Computed values

* URu2Si2 (C2/m): PBEsol lattice constant a 5.793 Å, lattice constant b 9.475 Å, lattice constant c 4.099 Å
* TiTa2V3C3 (P3m1), W substituting for vanadium (site 1 of 3), on 1 of 12 sublattice sites: r²SCAN lattice constant a 2.996 Å, lattice constant c 14.19 Å, mean distance from the doped site to its 3 nearest neighbours 2.097 Å, change in volume per atom 0.538 %
* TiPd4Al3 (R-3m): r²SCAN lattice constant a 4.361 Å, lattice constant c 21.27 Å, density 7.884 g/cm³, mean distance to the nearest neighbour 2.643 Å, shortest distance between two atoms 2.628 Å
* Li2BF5 (Fddd): r²SCAN lattice constant a 7.257 Å, lattice constant b 7.265 Å, lattice constant c 11.86 Å
* L12 TmAl3: PBEsol lattice constant a 4.181 Å, density 5.678 g/cm³, mean distance to the nearest neighbour 2.956 Å, shortest distance between two atoms 2.956 Å; vs experimental value: a = 4.194 Å, density 5.598 g/cm³ (X-ray density)
* SrZn3 (R-3m): r²SCAN lattice constant a 4.333 Å, lattice constant c 16.62 Å, density 5.230 g/cm³, mean distance to the nearest neighbour 2.718 Å, shortest distance between two atoms 2.545 Å
* ScZr2Zn3 (P4/mmm): r²SCAN lattice constant a 3.303 Å, lattice constant c 10.10 Å, density 6.388 g/cm³, mean distance to the nearest neighbour 2.868 Å, mean distance from Zr to its 8 nearest neighbours 2.889 Å
* U3As4 (I-43d), Hf substituting for U, 1 in 12: PBEsol lattice constant a 8.338 Å, mean distance from the doped site to its 8 nearest neighbours 2.833 Å, change in volume per atom -0.992 %
* Ga7AlN5As3 (P3m1): r²SCAN lattice constant a 6.983 Å, lattice constant c 5.711 Å
* wolframite-type ZnWO4, Ca substituting for Zn, on 1 of 4 sublattice sites: HSE06 lattice constant a 4.801 Å, lattice constant b 5.822 Å, lattice constant c 4.961 Å, mean distance from the doped site to its 6 nearest neighbours 2.275 Å, change in volume per atom 4.630 %
* Pb5SnTe6 (P2/m), S substituting for Te (site 2 of 4), on 1 of 12 sublattice sites: r²SCAN (remark: doubtful: the cells may differ in a second way, such as a distortion that only some of them made, so their differences needn't come from the stated change) lattice constant a 7.973 Å, lattice constant b 4.564 Å, lattice constant c 11.26 Å, mean distance from the doped site to its 6 nearest neighbours 3.136 Å, change in volume per atom -0.888 %
* Mg3Pb4S3Se4 (Cm), As substituting for Se (site 4 of 4), 1 in 12: r²SCAN lattice constant a 7.002 Å, lattice constant b 4.040 Å, lattice constant c 24.07 Å, mean distance from the doped site to its 6 nearest neighbours 2.861 Å, change in volume per atom -0.363 %
* GaAl3As2Sb2 (P-4m2), Si substituting for Ga, on 1 of 4 sublattice sites: r²SCAN lattice constant a 4.199 Å, lattice constant c 11.74 Å, mean distance from the doped site to its 4 nearest neighbours 2.611 Å, change in volume per atom 0.019 %
* IrMnO4 (I4_1md): r²SCAN lattice constant a 6.302 Å, lattice constant c 6.006 Å
* VMo3B4 (Pm): PBEsol lattice constant a 4.453 Å, lattice constant b 3.040 Å, lattice constant c 5.841 Å, density 8.023 g/cm³, mean distance to the nearest neighbour 2.048 Å, mean distance from V to its 7 nearest neighbours 2.295 Å
* MnRhSi (Pnma), Ir substituting for Rh, on 1 of 8 sublattice sites: r²SCAN lattice constant a 6.096 Å, lattice constant b 3.826 Å, lattice constant c 7.175 Å, mean distance from the doped site to its 4 nearest neighbours 2.378 Å, change in volume per atom 0.255 %
* Mo4SSe5Te2 (P3m1): r²SCAN+D3(BJ) lattice constant a 3.341 Å, lattice constant c 26.36 Å
* Mg8YAg4 (C2/m), Li substituting for Mg (12-fold site), on 1 of 16 sublattice sites: r²SCAN lattice constant a 11.19 Å, lattice constant b 9.721 Å, lattice constant c 5.625 Å, mean distance from the doped site to its 12 nearest neighbours 3.032 Å, change in volume per atom -0.775 %
* Be2Cd2Zn3S7 (Cm): r²SCAN lattice constant a 12.57 Å, lattice constant b 3.756 Å, lattice constant c 11.55 Å
* FePtCu (Imm2): PBEsol lattice constant a 2.678 Å, lattice constant b 3.655 Å, lattice constant c 7.829 Å, density 13.63 g/cm³, mean distance to the nearest neighbour 2.593 Å, shortest distance between two atoms 2.588 Å
* CdHg4Zn3Te8 (Cm): r²SCAN lattice constant a 7.824 Å, lattice constant b 4.517 Å, lattice constant c 29.80 Å
* pyrite-type PbO2 (Pa-3), Sb substituting for Pb, on 1 of 8 sublattice sites: r²SCAN lattice constant a 5.351 Å, mean distance from the doped site to its 6 nearest neighbours 2.026 Å, change in volume per atom -0.884 %
* La2FeAlO6 (I4/m), Ru substituting for Fe, on 1 of 4 sublattice sites: r²SCAN (remark: not the ground state) lattice constant a 5.452 Å, lattice constant c 7.782 Å, mean distance from the doped site to its 6 nearest neighbours 2.029 Å, change in volume per atom 0.449 %
* rock-salt LuBi (Fm-3m), Si substituting for Bi, 25% Si-doped: r²SCAN lattice constant a 6.091 Å, mean distance from the doped site to its 6 nearest neighbours 3.046 Å, change in volume per atom -5.503 %
* Co5Pt6Cu (Cmmm): PBEsol lattice constant a 3.773 Å, lattice constant b 11.37 Å, lattice constant c 7.285 Å, density 16.25 g/cm³, mean distance to the nearest neighbour 2.594 Å, shortest distance between two atoms 2.560 Å
* Mg2CuInS4 (I-42m), Bi substituting for S, 1 in 16: r²SCAN lattice constant a 5.652 Å, lattice constant c 11.31 Å, mean distance from the doped site to its 4 nearest neighbours 2.738 Å, change in volume per atom 2.904 %
* Ti4IrAu (P4/mmm): r²SCAN lattice constant a 3.036 Å, lattice constant c 10.54 Å, density 9.922 g/cm³, mean distance to the nearest neighbour 2.749 Å, mean distance from Au to its 12 nearest neighbours 2.908 Å
* Zr3TiN4 (I4/mmm), O substituting for N (next to 1 Ti and 5 Zr), on 1 of 16 sublattice sites: r²SCAN lattice constant a 4.519 Å, lattice constant c 9.028 Å, mean distance from the doped site to its 6 nearest neighbours 2.345 Å, change in volume per atom 0.173 %
* 2H-CuAlO2 (P63/mmc), Pb substituting for Cu, 1 in 8: r²SCAN lattice constant a 2.850 Å, lattice constant c 11.62 Å, mean distance from the doped site to its 2 nearest neighbours 2.217 Å, change in volume per atom 3.277 %
* BaPd2Ga (Pmmn): r²SCAN lattice constant a 4.367 Å, lattice constant b 6.994 Å, lattice constant c 6.187 Å
* CrNi5 (P-62m), Al substituting for Ni (next to 3 Cr and 9 Ni), on 1 of 30 sublattice sites: r²SCAN lattice constant a 4.320 Å, lattice constant c 4.076 Å, mean distance from the doped site to its 12 nearest neighbours 2.506 Å, change in volume per atom 0.698 %
* chalcopyrite AgInSe2, Ti substituting for In, on 1 of 8 sublattice sites: r²SCAN lattice constant a 6.125 Å, lattice constant c 11.86 Å, mean distance from the doped site to its 4 nearest neighbours 2.480 Å, change in volume per atom -0.912 %